With r2SCAN, we obtain for tetragonal PbSnO$_{3}$ (lead metastannate) [P4mm] a mass per unit volume of 9.016 g cm⁻³, a ⟨d$_{NN}$⟩ of 2.143 Å, a cell parameter a of 4.086 Å and an average distance from the Sn site to its 5 nearest neighbors of 2.046 Å. Experiment gives PbSnO3 (phase not stated) a density of 8.1 g/cm³.
With PBE, we obtain for hcp nickel [P6$_{3}$/mmc] a mass per unit volume of 8.939 g cm⁻³, a ⟨d$_{NN}$⟩ of 2.482 Å, a cell parameter a of 2.482 Å, a lattice parameter c of 4.088 Å and a minimum pair distance r$_{min}$ around Ni sites of 2.482 Å. As measured, it has a = 2.495, c = 4.048 Å (hcp, 298 K). As measured, Ni (fcc, Fm-3m) has a density of 8.85 g/cm³.
Calculations on C3Si3N8 [P-6] with PBEsol yield a mass per unit volume of 3.370 g cm⁻³, a ⟨d$_{NN}$⟩ of 1.538 Å, a cell parameter a of 7.049 Å, a lattice parameter c of 2.660 Å and an average distance from the C site to its 4 nearest neighbors of 1.512 Å.
Calculations on HfNbC2 [Fd-3m] with PBE yield a mass per unit volume of 10.35 g cm⁻³, a ⟨d$_{NN}$⟩ of 2.268 Å and a cell parameter a of 9.118 Å.
Calculations on Hf2N2O [P21/m] with r2SCAN yield a mass per unit volume of 10.82 g cm⁻³, a ⟨d$_{NN}$⟩ of 2.057 Å, a cell parameter a of 4.243 Å, a length of lattice vector b of 3.419 Å, a lattice parameter c of 8.628 Å and a conventional unit cell angle β of 100.4 deg.
Calculations on orthorhombic intermetallic MnFeNi$_{2}$ [Pmmm] with PBEsol yield a mass per unit volume of 8.746 g cm⁻³, a ⟨d$_{NN}$⟩ of 2.458 Å, a cell parameter a of 2.478 Å, a length of lattice vector b of 3.533 Å, a lattice parameter c of 4.949 Å and an average distance from the Ni site to its 12 nearest neighbors of 2.484 Å.
Calculations on monoclinic ordered Cd$_{0.75}$Zn$_{0.25}$Se [Pm] with r2SCAN yield a mass per unit volume of 5.469 g cm⁻³ and a ⟨d$_{NN}$⟩ of 2.557 Å.
Calculations on tetragonal SnSi$_{2}$C$_{3}$ [I-4m2] with PBEsol yield a mass per unit volume of 4.860 g cm⁻³, a ⟨d$_{NN}$⟩ of 1.947 Å, a cell parameter a of 3.230 Å, a lattice parameter c of 13.82 Å and an average distance from the Sn site to its 4 nearest neighbors of 2.129 Å.
Calculations on trigonal Ga$_{6}$N$_{5}$As [P3m1] with PBEsol yield a mass per unit volume of 6.068 g cm⁻³, a ⟨d$_{NN}$⟩ of 1.988 Å, a cell parameter a of 3.261 Å, a lattice parameter c of 16.74 Å and an average distance from the N site to its 4 nearest neighbors of 1.973 Å.
Calculations on NaSH [Pbcm] with PBEsol yield a mass per unit volume of 1.888 g cm⁻³, a ⟨d$_{NN}$⟩ of 1.838 Å, a cell parameter a of 3.697 Å, a length of lattice vector b of 7.136 Å, a lattice parameter c of 7.475 Å and an average distance from the S site to its first coordination shell of 1.366 Å. Measurements on NaSH (rhombohedral, R-3m) find a density of 1.79 g/cm³.
Calculations on orthorhombic PbHg$_{4}$SiP$_{4}$ [Amm2] (at 3 GPa) with PBEsol yield a mass per unit volume of 9.836 g cm⁻³, a ⟨d$_{NN}$⟩ of 2.508 Å, a distance from phosphorus to the closest atom in its first coordination shell of 2.322 Å, a longest P–X distance (X = first-shell neighbor) of 2.322 Å and a change in cell volume of -15.41 %.
Calculations on orthorhombic La$_{3}$Si$_{2}$N$_{3}$O$_{4}$ [Immm] with PBE yield a mass per unit volume of 6.646 g cm⁻³, a ⟨d$_{NN}$⟩ of 2.102 Å, a cell parameter a of 3.637 Å, a length of lattice vector b of 3.725 Å, a lattice parameter c of 21.35 Å and an average distance from the Si site to its 5 nearest neighbors of 1.843 Å.
With PBEsol, we obtain for tetragonal CaCu$_{2}$Si$_{2}$ (calcium copper silicide) [I4/mmm] a mass per unit volume of 4.697 g cm⁻³, a ⟨d$_{NN}$⟩ of 2.510 Å, a cell parameter a of 4.014 Å, a lattice parameter c of 9.799 Å and an average distance from the Cu site to its 4 nearest neighbors of 2.375 Å. When it is measured, a = 4.04, c = 10 Å (diffraction).
With PBEsol, we obtain for InScN2 [P3m1] a mass per unit volume of 5.386 g cm⁻³, a ⟨d$_{NN}$⟩ of 2.113 Å, a cell parameter a of 3.614 Å, a lattice parameter c of 20.47 Å and an average distance from the Sc site to its 4 nearest neighbors of 2.101 Å.
Calculations on cubic Pb$_{2}$FeI$_{6}$ (lead iron iodide) [Fm-3m] with LDA yield a mass per unit volume of 7.473 g cm⁻³, a ⟨d$_{NN}$⟩ of 2.761 Å, a cell parameter a of 10.31 Å and an average distance from the Pb site to its 12 nearest neighbors of 3.644 Å.
With PBE, we obtain for tetragonal LiNaI$_{6}$O$_{16}$ [P-4] (-1.6% isotropic strain within the (100) plane) (remark: doubtful: the cells may differ in a second way, such as a distortion that only some of them made, so their differences needn't come from the stated change) a mass per unit volume of 4.444 g cm⁻³, a ⟨d$_{NN}$⟩ of 1.889 Å, a distance from lithium to the closest atom in its first coordination shell of 2.180 Å, a longest Li–X distance (X = first-shell neighbor) of 2.215 Å and a relative change in the (100) interplanar spacing of 2.398 %.
With PBEsol, we obtain for orthorhombic intermetallic CoCu [Pmmn] a mass per unit volume of 9.382 g cm⁻³, a ⟨d$_{NN}$⟩ of 2.421 Å, a cell parameter a of 2.484 Å, a length of lattice vector b of 3.479 Å, a lattice parameter c of 5.018 Å and an average distance from the Co site to its 12 nearest neighbors of 2.474 Å.
Calculations on rhombohedral LiInTe$_{2}$ (lithium indium ditelluride) [R3m] with PBEsol yield a mass per unit volume of 4.920 g cm⁻³, a ⟨d$_{NN}$⟩ of 2.702 Å, a cell parameter a of 4.507 Å and an average distance from the In site to its 4 nearest neighbors of 2.838 Å. In experiments on LiInTe2 (tetragonal, I-42d), the density is 4.87 g/cm³.
Calculations on HfZr2Ta2N5 [R-3m] with PBEsol yield a mass per unit volume of 11.82 g cm⁻³, a ⟨d$_{NN}$⟩ of 2.219 Å, a cell parameter a of 3.158 Å, a lattice parameter c of 38.68 Å and an average distance from the Ta site to its 6 nearest neighbors of 2.204 Å.
Calculations on tetragonal intermetallic VNbCo$_{6}$ [P4/mmm] with LDA yield a mass per unit volume of 9.664 g cm⁻³, a ⟨d$_{NN}$⟩ of 2.430 Å, a cell parameter a of 3.500 Å, a lattice parameter c of 6.979 Å and an average distance from the V site to its 12 nearest neighbors of 2.435 Å.
With PBE, we obtain for calcite-type magnesium carbonate a mass per unit volume of 2.900 g cm⁻³, a ⟨d$_{NN}$⟩ of 1.462 Å, a cell parameter a of 4.688 Å, a lattice parameter c of 15.22 Å and an average distance from the Mg site to its 6 nearest neighbors of 2.131 Å. Experiment gives it a density of 3 g/cm³ (magnesite, specific gravity) and a = 4.632, c = 14.991 Å.
Calculations on orthorhombic Na$_{2}$LiTe$_{3}$ (sodium lithium telluride) [Cmcm] with PBEsol yield a mass per unit volume of 4.144 g cm⁻³, a ⟨d$_{NN}$⟩ of 3.043 Å, a cell parameter a of 14.06 Å, a length of lattice vector b of 8.158 Å, a lattice parameter c of 6.090 Å and an average distance from the Te site to its first coordination shell of 2.983 Å.
With r2SCAN, we obtain for tetragonal Sr$_{2}$FeNbO$_{6}$ (strontium iron niobate) [P4/mmm] a mass per unit volume of 5.507 g cm⁻³, a ⟨d$_{NN}$⟩ of 2.109 Å, a cell parameter a of 3.965 Å, a lattice parameter c of 8.056 Å and an average distance from the Sr site to its 12 nearest neighbors of 2.827 Å.
Calculations on VWSb2 [P-3m1] with PBE yield a mass per unit volume of 9.286 g cm⁻³, a ⟨d$_{NN}$⟩ of 2.757 Å, a cell parameter a of 4.277 Å, a lattice parameter c of 5.400 Å and an average distance from the V site to its 8 nearest neighbors of 2.785 Å.
With PBEsol, we obtain for hexagonal intermetallic NbMnPb [P-62m] a mass per unit volume of 10.73 g cm⁻³, a ⟨d$_{NN}$⟩ of 2.713 Å, a cell parameter a of 6.996 Å, a lattice parameter c of 3.886 Å and an average distance from the Pb site to its 9 nearest neighbors of 2.772 Å.
Calculations on trigonal TiSiC$_{2}$ [P3m1] with PBEsol yield a mass per unit volume of 3.573 g cm⁻³, a ⟨d$_{NN}$⟩ of 1.931 Å, a cell parameter a of 3.191 Å, a lattice parameter c of 15.81 Å and an average distance from the Ti site to its 4 nearest neighbors of 2.002 Å.
With PBEsol, we obtain for BiAlO3 [R3m] a mass per unit volume of 7.365 g cm⁻³, a ⟨d$_{NN}$⟩ of 2.069 Å, a cell parameter a of 3.418 Å, a lattice parameter c of 37.97 Å and an average distance from the Bi site to its first coordination shell of 2.306 Å. When BiAlO3 (perovskite, R3c) is measured, the density is 8.201 g/cm³ (from unit-cell volume).
Calculations on orthorhombic intermetallic ReAg [Cmmm] with PBE yield a mass per unit volume of 15.15 g cm⁻³, a ⟨d$_{NN}$⟩ of 2.652 Å, a cell parameter a of 3.030 Å, a length of lattice vector b of 4.354 Å, a lattice parameter c of 4.885 Å and an average distance from the Re site to its 14 nearest neighbors of 2.947 Å.
Calculations on cubic CP$_{2}$ [Pa-3] with PBEsol yield a mass per unit volume of 3.546 g cm⁻³, a ⟨d$_{NN}$⟩ of 2.147 Å, a cell parameter a of 5.175 Å and an average distance from the C site to its 6 nearest neighbors of 2.147 Å.
With PBE, we obtain for L12 GaFe$_{3}$ (-2.4% axial strain in the [001] direction) a mass per unit volume of 8.079 g cm⁻³, a ⟨d$_{NN}$⟩ of 2.569 Å, a distance from gallium to the closest atom in its first coordination shell of 2.569 Å, a longest Ga–X distance (X = first-shell neighbor) of 2.614 Å and a mean transverse strain ε$_{trans}$ of 1.124 %.
Calculations on rhombohedral intermetallic AuAgPb$_{6}$ [R-3m] with PBE yield a mass per unit volume of 11.12 g cm⁻³, a ⟨d$_{NN}$⟩ of 3.190 Å, a cell parameter a of 5.168 Å, a lattice parameter c of 29.99 Å and an average distance from the Pb site to its first coordination shell of 3.360 Å.
Calculations on B3N2As [C2/m] with rev-vdW-DF2 yield a mass per unit volume of 3.789 g cm⁻³, a ⟨d$_{NN}$⟩ of 1.580 Å, a cell parameter a of 12.50 Å, a length of lattice vector b of 2.575 Å, a lattice parameter c of 8.518 Å and a conventional unit cell angle β of 120.0 deg.